With PET-OMAD-S (machine-learned potential), we obtain for Al2In2P3Sb (space group Cmm2, no. 35) an E_f of -0.3 eV/atom. With DFT (LDA), we obtain for MoRu (space group P4/mmm) (remark: without LO-TO splitting) a highest Γ-point phonon frequency of 217 1/cm. Calculations on a 2D form of SnBrI (in the PbBrI lattice) with DFT-PBEsol yield an average distance from each atom to its closest neighbor of 3.052 angstrom, a thickness between the outermost atoms of 3.391 angstrom and a ⟨d⟩ from the Sn site to its 6 NNs of 3.082 angstrom. Calculations on ScTiN2 (space group P4/mmm) (at 10 GPa) with DFT (LDA) (remark: without LO-TO splitting) yield a highest Γ-point phonon frequency of 659 1/cm. Calculations on AlGa2PAs2 (space group P3m1, no. 156) (+2.4% strain along [0001], no Poisson relaxation) with DFT-PBE yield an E_strain of 5.563 meV per atom and a uniaxial stress (tension positive) of 3.213 GPa. Calculations on GeSiO4 (space group P321) (+1% biaxial strain in the (0001) plane) with DFT-r2SCAN yield a perpendicular strain ε⊥ along the (0001) normal of -0.269 %. Calculations on GaScO3 (gallium scandium oxide) (space group C2/m, no. 12) with DFT-PBE yield a computed direct gap Eg,dir of 3.315 eV. Calculations on the Co-Fe compound CoFe (space group P21/m, no. 11) with TPSS yield a DOS within ~0.2 eV of EF of 0.716 states/eV per atom, a mean Fermi velocity ⟨vF⟩ of 3.862 10⁵ m/s, a spin polarisation in the vicinity of the Fermi level of -61.21 % and a max. atomic spin moment ms of 2.683 μ_B. Measurements on CoFe (CuZn type, Pm-3m) find an ordered moment of 3 μB (for Fe, ordered state). Calculations on BiSb3Te6 (space group Cm, no. 8) (+2.4% equibiaxial strain in (100), other strain components zero) with DFT (LDA) yield a computed energy band gap of 0.0 eV. Experiment gives unstrained BiSb3Te6 (alloy, R-3m) a band gap of 0.17 eV (FTIR absorption edge). With GW (G0W0 from LDA), we obtain for zincblende GaAs (in the AlAs lattice) a computed energy band gap of 0.9 eV. When unstrained GaAs (F-43m) is measured, the band gap is 1.4 eV (300 K). With PET-MAD-S 1.6 (machine-learned potential), we obtain for defect chalcopyrite In2HgSe4 ((001) biaxial strain, ε = -0.75%) (remark: without LO-TO splitting) a highest Γ-point phonon frequency of 215 1/cm. With DFT (LDA), we obtain for KYF4 (space group R-3m) (+1.5% shear strain between [0001] and [1-100]) an E_strain of 0.289 meV per atom and a shearing stress of 0.489 GPa. Calculations on GaIn3Sb3As (space group Amm2, no. 38) with PET-OMAD-S (machine-learned potential) yield a volume per atom of 32 Å^3/atom. Calculations on Hg2SeTe (space group P3m1, no. 156) with r²SCANh (remark: doubtful: the k-mesh, or the interpolation on it, may be too coarse) yield a computed energy band gap of 0.2 eV. With DFT-PBE, we obtain for σ-Ni2P2O7 ((001) biaxial strain, ε = +2%) (remark: not the ground state) a max. atomic spin moment ms of 1.661 μ_B. Calculations on Tl2SbBi (space group P4/mmm, no. 123) with PBE+D3(BJ) yield a compression modulus of 44 GPa. Calculations on GaCuSTe (space group Aem2, no. 39) with DFT-PBEsol yield an E_f of -0.3 eV/atom. Calculations on RuAl2B6 (ruthenium aluminum boride) (space group R-3m, no. 166) with DFT-PBE yield a volume per atom of 9 Å^3/atom. With SevenNet-l3i5 (machine-learned potential), we obtain for Cr3Co3Ir2 (space group P-6m2) an E_f of -0.1 eV/atom. Calculations on rutile TiO2 (space group P42/mnm, no. 136) (ε_[110] = +4.5%, uniaxial) with DFT-PBEsol yield a mean transverse strain ε_trans of -0.435 %. With DFT-PBE, we obtain for LiNaO8Cl2 (space group Amm2, no. 38) ((100) biaxial strain, ε = -1.2%) a maximum first-shell bond length around lithium of 2.442 angstrom and a perpendicular strain ε⊥ along the (100) normal of 0.484 %. Calculations on BiSrO2I (space group Cmcm, no. 63) with PBEsol+D3 yield a volume per atom of 22 Å^3/atom. Measurements on it find a volume of 22.80 Å³/atom (diffraction). With r²SCAN+rVV10, we obtain for SnPtSe4 (tin platinum selenide) (space group P2/m, no. 10) a computed energy band gap of 0.5 eV. Calculations on HfCl4 (hafnium chloride) (space group P2/c, no. 13) with PBE+D3(BJ) (remark: doubtful) yield a directional harmonic mean hole mass ⟨1/mh*⟩⁻¹ of 1.780 m_0. Calculations on the Ru-Ni compound RuNi (space group P4/mmm, no. 123) (ε_[100] = -1.5%, uniaxial) with DFT-r2SCAN yield a DOS within ~0.2 eV of EF of 1.231 states/eV per atom, a mean Fermi velocity ⟨vF⟩ of 4.033 10⁵ m/s, an E_strain of 2.540 meV per atom and a uniaxial stress (tension positive) of -4.426 GPa. With DFT-r2SCAN, we obtain for a 2D form of SnHfS2Se2 (uniaxial strain εyy = +2%, y in-plane and ⊥ shortest lattice vector) (remark: doubtful) an E_vac − E_VBM of 6.3 eV. Calculations on YScO3 (yttrium scandium oxide) (space group Pm-3m, no. 221) with DFT-r2SCAN (remark: doubtful: it includes the strain energy of another functional's geometry) yield an energy relative to the P3m1 phase of 391.6 meV per atom. Calculations on In2Al3As4Sb (space group R3m) (+1.6% uniaxial strain along [11-20]) with MACE-MPA-0 (machine-learned potential) yield a volume per atom of 27 Å^3/atom. Calculations on the Cu-Ni-Au-Sn compound CuNi2AuSn2 (space group P-3m1, no. 164) with DFT-r2SCAN (remark: doubtful: it includes the strain energy of another functional's geometry) yield an E_f of 0.0 eV/atom. With PBEsol+D3(BJ), we obtain for CsCuI3 (cesium copper iodide) (space group P63/mmc, no. 194) (remark: doubtful: it includes the strain energy of another functional's geometry) an E_f of -0.9 eV/atom. Calculations on Zn4S3Te (space group Cm, no. 8) (pressurized to 6 GPa) with GLLB-SC yield an average electron effective mass of 0.20 m_0. With MS2, we obtain for Y2Sc2GaN5 (yttrium scandium gallium nitride) (space group R3m, no. 160) ((0001) biaxial strain, ε = -1%) an average electron effective mass of 0.29 m_0.